AM05 gives FeSi-type chromium monosilicide a spin moment per Cr atom of 0.00 μB. MS2 predicts that TaNi3 (space group P21/m) has a formation energy from the elements of -0.32 eV per atom. BEEF-vdW predicts that CsBi4Te6 (space group C2/m) has a V/N of 40.0 Å³ per atom. In experiments on CsBi4Te6 (C2/m), the volume is 36.49 Å³/atom (293 K, diffraction). hybrid DFT (HSE06) gives vacancy-ordered double perovskite cesium hexaiodotellurate a V/N of 47.9 Å³ per atom. DFT (r2SCAN) predicts that sulvanite (VCu3S4) (remark: the highest polar mode's) has a zone-center TO phonon frequency of 452 cm-1. r2SCAN0 gives NiLu (space group Pnma) a lattice parameter a of 6.936 Å, a b-axis length of 4.040 Å and a length of lattice vector c of 5.297 Å. revPBE+D3 gives SbSBr (antimony sulfide bromide) (space group Pnma) a lattice parameter a of 8.098 Å, a b-axis length of 3.914 Å and a length of lattice vector c of 9.551 Å. Measurements on it find a = 8.178, b = 3.934, c = 9.7 Å (diffraction, on the paper's own axes). RPBE gives calcite CaCO3 (space group R-3c) a G (polycrystalline average) of 30.0 GPa, a Young's modulus of a randomly oriented polycrystal of 77.9 GPa, an orientation-averaged Poisson's ratio of 0.298, a C11 of 129 GPa, a C12 of 48.1 GPa and a C13 of 42.4 GPa. When CaCO3 (R-3c) is measured, the shear modulus is 32 GPa (calcite), the Young's modulus is 84.3 GPa (calcite), the Poisson's ratio is 0.31 (calcite), the C11 is 144.5 GPa (calcite, single crystal, 298 K), the C12 is 55.41 GPa (calcite, single crystal, 298 K) and the C13 is 51.1 GPa (calcite). DFT (PBE) gives zinc blende ZnS (space group F-43m) an εs of 9.4. When it is measured, the static permittivity is 8.3 (β). OFR2 gives cubic iron disulphide a lattice parameter a of 5.380 Å. Experimentally, it has a = 5.4 Å (pyrite, polycrystal, natural mineral in ore, XRD Rietveld refinement). vdW-DF3-opt2 predicts that ceria (cerium(IV) oxide) (space group Fm-3m) has an incompressibility of 183 GPa. Experimentally, it has a bulk modulus of 230 GPa (fluorite). DFT (r2SCAN) gives tetragonal thallium monoselenide a formation energy from the elements of -0.38 eV per atom. In the lab, it shows a formation enthalpy of -14.57 kcal/mol (298 K). r2SCAN+U predicts that Magnéli phase V5O9 (space group P-1) has a spin moment per V atom of 1.42 μB. RPBE predicts that wurtzite GaN (space group P63mc) has a lattice parameter a of 3.244 Å and a length of lattice vector c of 5.282 Å. In experiments on GaN (P63mc), a = 3.19, c = 5.177 Å (hexagonal, polycrystal, powder X-ray diffraction). RPBE gives Gd3Ga5O12 (GGG) (space group Ia-3d) a spin moment per Gd atom of 6.84 μB. BLYP predicts that double perovskite caesium sodium bismuth chloride has a V/N of 35.7 Å³ per atom. As measured, Cs2NaBiCl6 (Fm-3m) has a volume of 31.87 Å³/atom (298 K, diffraction). revPBE predicts that Bi4O9B2 (space group P2_1/c) has a V/N of 14.8 Å³ per atom. Experimentally, it has a volume of 13.55 Å³/atom (diffraction). LAK predicts that fluorite-type SrCl2 (space group Fm-3m) has a zone-center TO phonon frequency of 151 cm-1. Experiment gives it a zone-centre TO phonon of 147 cm⁻¹ (fluorite). CAM-B3LYP gives Ce2O3 (cerous oxide) (space group P-3m1) (cell and ions relaxed in r2SCAN+U) a calculated energy gap of 6.39 eV. When it is measured, the band gap is 2.4 eV (optical measurement). G0W0 from HSE06 gives cadmium tin diphosphide chalcopyrite (geometry: r2SCAN-rVV10) a calculated minimum direct energy gap of 1.33 eV. In the lab, CdSnP2 (I-42d) shows a band gap of 1.17 eV (chalcopyrite). hybrid DFT (HSE06) predicts that wurtzite CdSe (space group P63mc) has a calculated minimum direct energy gap of 1.53 eV. Experimentally, CdSe (P63mc) has a band gap of 1.7 eV (hexagonal). r2SCAN+rVV10 predicts that MgCr2O4 (space group Fd-3m) has a V/N of 10.3 Å³ per atom. Measurements on it find a volume of 10.33 Å³/atom (diffraction). r2SCANh predicts that HgCl2 (mercury dichloride) (space group Pnma) has a formation energy from the elements of -0.81 eV per atom. When it is measured, the formation enthalpy is -224 kJ/mol (298 K). G0W0 and the Wannier-Mott model, for the lowest exciton, which may be dark or indirect predicts that AuRbI3 (space group C2/m) (geometry: r2SCAN-rVV10) (remark: with the binding by the Wannier–Mott model) has a calculated optical band gap of 1.00 eV. Experimentally, it has a band gap of 1.11 eV (distorted double perovskite, monoclinic, powder absorption spectroscopy). DFT (PBE) predicts that hcp Dy (space group P63/mmc) has a G (polycrystalline average) of 25.4 GPa, a Young's modulus of a randomly oriented polycrystal of 63.0 GPa, an orientation-averaged Poisson's ratio of 0.239, a C11 of 70.7 GPa, a C12 of 20.1 GPa and a C13 of 24.9 GPa. Experimentally, it has a shear modulus of 25.4 GPa (hcp), a Young's modulus of 63 GPa (293 K), a Poisson's ratio of 0.238 (hcp), a C11 of 74 GPa (hexagonal, single crystal, 298 K), a C12 of 25.5 GPa (295 K, measured values compiled by Hearmon) and a C13 of 22.33 GPa (hexagonal, single crystal, 298 K). DFT (PBEsol) gives carlinite (thallous sulfide) a lattice parameter a of 12.141 Å and a length of lattice vector c of 17.947 Å. In experiments on it, a = 12.12, c = 18.175 Å (carlinite). PBE0 gives B1 strontium monotelluride a C33 of 80.1 GPa, a C44 of 16.0 GPa and a C66 of 16.0 GPa. LAK gives tetragonal CsAuI3 perovskite (space group I4/mmm) a lattice parameter a of 8.525 Å and a length of lattice vector c of 12.379 Å. As measured, CsAuI3 (I4/mmm) has a = 8.284, c = 12.092 Å (297 K, diffraction). revPBE gives FeLa4Sb2S10 (space group Pbcm) a V/N of 23.2 Å³ per atom. Experimentally, it has a volume of 22.43 Å³/atom (293 K, diffraction). r2SCANh gives rock salt calcia a calculated minimum direct energy gap of 5.48 eV. In the lab, CaO (Fm-3m) shows a smallest direct gap of 6.88 eV (NaCl structure, 2 K, at X). r2SCANh predicts that calcite-type vanadium(III) borate has a calculated energy gap of 1.89 eV. RPBE gives SrFe12O19 (space group P63/mmc) a net spin moment of 0.62 μ_B/atom. Experimentally, SrFe12O19 (P63/mmc) has a saturation moment per atom of 0.631 μB (M-type hexagonal ferrite, low temperature).